DFT results

At the r2SCAN+rVV10 level, KBF2(OH)2 in No. 9 shows a formation energy of -2.27 eV per atom.
According to DFT-r2SCAN, Mn4CoNiPt2 in No. 123 has a largest atomic moment of 3.82 μB, a magnetisation of 2.01 T, a size of the spin polarisation at Fermi level of 68 % and a lead of parallel spins over the best other order of 44 meV per magnetic atom.
According to DFT-HSE06, Ac2HAsO2 in Imm2 has a calculated least direct gap of 1.70 eV.
According to DFT-PBE, a (110) slab of antiperovskite Ba3SnO has a surface energy of 0.42 J/m².
According to DFT-HSE06, Na2RuSbO6 in No. 148 has a calculated least direct gap of 2.36 eV and a density of 4.78 g/cm³.
According to DFT-HSE06, aluminum monoxycarbide (Al2CO) in No. 26 has a calculated least direct gap of 3.59 eV.
At the DFT-r2SCAN level, Ba5PtTl2 in Fmmm shows a volume of 41.2 Å³ per atom.
At the DFT-r2SCAN level, BaSr2WO6 in No. 216 shows a magnetic moment of 0.00 μB per atom.
According to DFT-r2SCAN, Ti6Sb2N in No. 164 has a formation energy of -0.81 eV per atom.
In experiments on NdRh2Si2 (I4/mmm), the volume is 16.59 Å³/atom (diffraction). At the DFT-r2SCAN level, NdRh2Si2 in I4/mmm shows a volume of 17.0 Å³ per atom.
In experiments on CsMnF3 (P63/mmc), the Curie-Weiss temperature is -91 K. At the r2SCAN+U fit to orders level, cubic cesium manganese trifluoride in No. 221 shows a magnon bandwidth by the fit to orders of 8 meV, a Curie-Weiss temperature by the fit to orders of -88 K, a magnon speed by the fit to orders of 3.1 km/s and a mean-field Néel temperature by the fit to orders of 79 K.
At the DFT-r2SCAN level, Na3Li2Mn6P6 in No. 35 shows a formation energy of -0.67 eV per atom.
According to DFT-r2SCAN, Au3Cd in No. 139 has a shear modulus of 25 GPa and a Young's modulus of 69 GPa.
According to RPBE, K2Si4S9 in No. 1 (compare: mixture) has a volume in RPBE of 28.24 Å³ per atom and a formation energy in RPBE of -0.764 eV per atom.
In the lab, V4O7 (P-1) shows a volume of 9.82 Å³/atom (diffraction). At the r2SCAN+U level, Magnéli phase tetravanadium heptoxide shows a volume of 10.2 Å³ per atom.
According to DFT-r2SCAN, europium(II) metaborate (EuB2O4) in No. 60 has a formation energy of -2.87 eV per atom.
According to DFT-r2SCAN, Ba4Mg2Fe2O11 in No. 38 has a largest atomic moment of 2.35 μB, a magnetisation of 0.00 T and a lead of parallel spins over the best other order of -13 meV per magnetic atom.
According to r2SCANh, Si2P2Se in No. 44 has a calculated band gap of 1.66 eV.
In experiments on CoS2 (Pa-3), the density is 4.8 g/cm³ (cattierite). At the DFT-r2SCAN level, CoS2 in Pa-3 shows a density of 4.84 g/cm³, an energy above competing phases of -29 meV/atom, a cohesive energy of 4.01 eV/atom and a states at Fermi level of 0.32 per eV per atom.
At the DFT-r2SCAN level, CoNi5Pt in No. 8 shows a volume of 11.3 Å³ per atom.
According to r2SCAN+rVV10, kesterite Ag2CdSnSe4 has a bulk modulus of 51 GPa.
According to DFT-r2SCAN, FeCoP in No. 129 has a volume of 11.2 Å³ per atom.
According to r2SCAN+rVV10, TlAu2SeBr in No. 11 has a density of 9.06 g/cm³, an energy above competing phases of 128 meV/atom and a cohesive energy of 3.12 eV/atom.
According to DD-r2SCANH with spin-orbit coupling, BaPa2O6 in No. 71 has an excess of the least direct gap over the band gap by DD-r2SCANH of 0.07 eV.
At the r2SCAN+U level, Cs5Co2O7 in No. 63 shows a calculated band gap of 1.08 eV.
At the DFT-r2SCAN level, orthorhombic perovskite CaCrO3 shows a density of 4.45 g/cm³ and a cohesive energy of 5.50 eV/atom.
At the DFT-r2SCAN level, V3Mo2GaC4 in No. 187 shows a magnetic moment of 0.00 μB per atom.
Measurements on Mg3(SO4)2(OH)2 (P43212) find a volume of 10.53 Å³/atom (293 K, diffraction). According to DFT-HSE06, Mg3(SO4)2(OH)2 in No. 12 has a volume of 10.7 Å³ per atom.
According to r2SCAN+rVV10, C6Cl2F4 in No. 12 has a lattice energy of 82.2 kJ/mol.
In experiments on PdGa5 (I4/mcm), the volume is 17.33 Å³/atom (diffraction). According to DFT-PBE, PdGa5 in No. 140 has a volume of 17.9 Å³ per atom.
At the DFT-r2SCAN level, HfRu9 in Pmma shows a calculated band gap of 0.00 eV.
At the DFT-r2SCAN level, γ-TiCu in No. 129 shows a bulk modulus of 145 GPa.